| Crystal | Symmetry | Case | measured | Method | Remark | Result |
|---|---|---|---|---|---|---|
| AgCu$_{3}$O$_{2}$ | Cmce | -1% uniaxial strain along [100] | - | PBEsol | - | mean ε$_{trans}$ 0.412 % |
| Ba$_{5}$Bi$_{3}$ | P6$_{3}$/mcm | - | - | PET-OMat-S (machine-learned potential) | - | volume 46.6 Å3/atom |
| WMo3S4Se4 | P3m1 | +2% biaxial strain in the (0001) plane | - | MACE-MPA-0+D3(BJ) (machine-learned potential) | - | energy relative to the unstrained structure 12.76 meV atom⁻¹; ⟨σ$_{∥}$⟩ (tension positive) 5.096 GPa |
| HfZrO4 | Cmmm | - | - | SevenNet-0 (machine-learned potential) | - | energy difference ΔE with respect to the Pban phase -15.35 meV atom⁻¹ |
| wurtzite CuCl | - | +1.6% uniaxial strain along [1-100], other dimensions held | unstrained CuCl (F-43m): hole mass = 2 m_e (experimental value from a literature table) | RPBE | - | hole effective mass m$_{h}$* harmonically averaged over directions 1.073 m0; energy relative to the unstrained structure 0.537 meV atom⁻¹; longitudinal stress in uniaxial tension (+) or compression (−) 0.799 GPa |
| FeCoPdAu | Pmmm | +4.5% shear strain between [001] and [100] | - | SevenNet-l3i5 (machine-learned potential) | - | energy relative to the unstrained structure 7.936 meV atom⁻¹; shear stress component 4.000 GPa |
| ordered Hf$_{0.25}$Zr$_{0.25}$Ti$_{0.5}$O$_{2}$ | P$\bar{4}$m2 | - | - | PET-OMAD-S (machine-learned potential) | - | volume 12.6 Å3/atom |
| Zn$_{2}$SO$_{4}$ | P2/c | +1.5% biaxial strain in the (001) plane, other dimensions held | - | LDA | - | hole effective mass m$_{h}$* harmonically averaged over directions 0.632 m0; energy relative to the unstrained structure 2.944 meV atom⁻¹; ⟨σ$_{∥}$⟩ (tension positive) 2.273 GPa |
| NaH$_{2}$OCl | Cmcm | at 1.5 GPa | - | PBEsol | - | volume 13.0 Å3/atom |
| NbWO$_{4}$ | Cmmm | +1.6% uniaxial strain along [010] | - | r2SCAN | - | D(E) averaged from about 0.2 eV below to about 0.2 eV above E$_{F}$ 0.458 states/eV per atom |
| ordered Mg$_{0.5}$Zn$_{0.5}$O | P$\bar{4}$m2 | +1% biaxial strain in the (001) plane, other dimensions held | - | LDA | - | energy relative to the unstrained structure 2.148 meV atom⁻¹; ⟨σ$_{∥}$⟩ (tension positive) 2.901 GPa |
| LiHNb$_{2}$O$_{6}$ | R3 | - | - | r2SCAN | - | hole effective mass m$_{h}$* harmonically averaged over directions 1.748 m0 |
| ordered ZrS$_{1.5}$Se$_{0.5}$ | - | isolated sheet, -0.8% biaxial strain in its plane | - | GLLB-SC | doubtful | hole effective mass m$_{h}$* harmonically averaged over directions 0.596 m0 |
| ordered In$_{0.75}$Ga$_{0.25}$P | Pmmm | at 3 GPa | - | PBE+D3(BJ) | doubtful | D(E) averaged from about 0.2 eV below to about 0.2 eV above E$_{F}$ 0.372 states/eV per atom |
| ordered Zr$_{2}$Al$_{0.5}$In$_{0.5}$ | P$\bar{6}$m2 | - | - | rSCAN | - | D(E) averaged from about 0.2 eV below to about 0.2 eV above E$_{F}$ 0.932 states/eV per atom |
| CdMgSSe | P3m1 | at 4 GPa | - | PET-OMAD-S (machine-learned potential) | - | volume 23.7 Å3/atom |
| beta-Si$_{3}$N$_{4}$ | - | +1.6% biaxial strain in the (11-20) plane, other dimensions held | - | PBEsol | - | mean nearest-neighbour distance 1.751 Å; minimum distance from N to its nearest neighbors 1.747 Å; maximum first-shell N–neighbour separation r$_{max}$ 1.764 Å |
| ordered InGa$_{0.5}$Al$_{0.5}$O$_{3}$ | Cm | - | - | r2SCAN | - | calculated direct gap E$_{g}$,dir 2.474 eV |
| ordered Ga$_{0.5}$Al$_{0.5}$P$_{0.5}$Sb$_{0.5}$ | Pmm2 | - | - | TPSS | - | electron band mass 0.15 m0 |
| Sc2AlN3 | I-4m2 | - | - | MACE-MPA-0 (machine-learned potential) | doubtful: it relaxed to a cell whose proportions differ from the given one's by over 8%; without LO-TO splitting | highest phonon wavenumber at q = 0 (without LO–TO splitting) 636 cm⁻¹ |
| Hg$_{2}$AuBi | F$\bar{4}$3m | - | - | r2SCAN | - | volume 24.1 Å3/atom |
| MnAs | Pnma | -0.5% biaxial strain in the (001) plane | - | PET-OMat-S (machine-learned potential) | - | volume 14.1 Å3/atom |
| AgCuCl$_{2}$ | R$\bar{3}$m | - | - | PBEsol | without LO-TO splitting | highest phonon wavenumber at q = 0 (without LO–TO splitting) 218 cm⁻¹ |
| AgCuSe | Cmcm | at 5 GPa | AgCuSe (Pmmn) at ambient pressure: volume = 17.57 Å³/atom (diffraction) | LDA | - | volume 16.7 Å3/atom |